Simulation summary

dwornikite (NiSO$_4$·H$_2$O) by MS2 → formation energy from the elements -1.24 eV atom⁻¹
BGO (bismuth orthogermanate) by LDA → C33 133 GPa, C44 43.9 GPa, C66 43.9 GPa [expt.: C44 43.6 GPa (single crystal, 298 K)]
B2 TiCo by r2SCAN+D4 → site-resolved spin magnetic moment of Ti 0.26 μB, site-resolved spin magnetic moment of Co 1.39 μB
spinel FeV$_2$O$_4$ by r2SCAN0 → volume per atom 10.8 Å³ per atom [expt.: volume 10.79 Å³/atom (diffraction)]
2H-SnS2 (space group P-3m1) by MS2 → formation energy from the elements -0.47 eV atom⁻¹ [expt.: formation enthalpy -153.6 kJ/mol (hexagonal, 298.15 K)]
calcium tantalum oxynitride (space group Pmc2$_1$, orthorhombic) by vdW-DF-cx → calculated E$_{gap}$ 1.61 eV [expt.: CaTaO2N (orthorhombic perovskite, Pnma): band gap 2.4 eV (powder, diffuse reflectance)]
cubic perovskite strontium titanium trioxide by AM05 → calculated E$_{gap}$ 1.83 eV [expt.: band gap 3.25 eV (perovskite, ellipsometry)]
scheelite-type lead molybdenum oxide by revPBE+D3 (remark: D3 may have made this false; without LO-TO splitting) → highest Γ-point phonon frequency 863 cm-1 [expt.: highest zone-centre phonon 876 cm⁻¹ (tetragonal wulfenite, powder, Raman spectroscopy)]
tetragonal barium tungsten oxide by PBE (remark: the highest of several in any direction) → long-wavelength LO phonon frequency ω$_{LO}$ 868 cm-1
USi3 (space group Pm-3m) by HSE06+D3 → a 3.946 Å [expt.: a = 4.035 Å (Cu3Au type)]
AlB2-type manganese diboride by r2SCAN+D4 → site-resolved spin magnetic moment of Mn 2.85 μB [expt.: ordered moment 2.6 μB (for Mn, by neutron diffraction)]
chalcopyrite lithium gallium ditelluride by r2SCAN → formation energy from the elements -0.75 eV atom⁻¹
chalcopyrite zinc tin diphosphide, on the r2SCAN structure by PBEsol (remark: on the structure from r²SCAN) → ε$_{inf}$ 12.6 [expt.: electronic permittivity 8.08 (chalcopyrite, 300 K)]
aluminium (space group Fm$\bar{3}$m, cubic) by rVV10 → bulk modulus B$_0$ 79 GPa [expt.: bulk modulus 70 GPa]
AlTi$_4$N$_3$ MAX phase by revPBE+D3 → bulk modulus B$_0$ 220 GPa [expt.: bulk modulus 216 GPa (powder, synchrotron X-ray diffraction in a diamond anvil cell to 55 GPa)]
spinel CdCr2O4 (space group Fd-3m) by r2SCAN+U → volume per atom 11.5 Å³ per atom [expt.: volume 11.34 Å³/atom (diffraction)]
paraguanajuatite (dibismuth triselenide) by vdW-DF2 → G$_{iso}$ 15.3 GPa, isotropic modulus of elasticity E 38.3 GPa, polycrystalline Poisson's ratio ν 0.255, C11 66.7 GPa, C12 19.0 GPa, C13 14.6 GPa [expt.: Bi2Se3 (R-3m): Young's modulus 58.6 GPa (film, polycrystalline, (00l)-textured, nanoindentation)]
CdI2-type TiCl2 (space group P-3m1) by BLYP (remark: it relaxed far from the starting structure) → calculated E$_{gap}$ 0.31 eV
Pb$_2$MnO$_4$ (space group P$\bar{4}$2$_1$c, tetragonal) by revTPSS → formation energy from the elements -1.41 eV atom⁻¹
α-bismuth orthoniobate by HSEsol → ε$_{inf}$ 5.24
zircon-type dysprosium orthovanadate by HSE06 (remark: 4f levels left out) → calculated direct band gap 4.59 eV [expt.: optical gap 3.72 eV (roughly, at an unstated temperature, by diffuse reflectance, on a polycrystal)]
A-lanthanum sesquioxide by BLYP → volume per atom 17.3 Å³ per atom [expt.: La2O3 (Ia-3): volume 18.62 Å³/atom (diffraction)]
diamond cubic elemental silicon by vdW-DF3-opt2 → volume per atom 20.2 Å³ per atom [expt.: volume 20.02 Å³/atom (300 K, diffraction)]
ferruccite (NaBF4) (space group Cmcm) by PBE+D3 → volume per atom 12.2 Å³ per atom [expt.: volume 12.11 Å³/atom (diffraction)]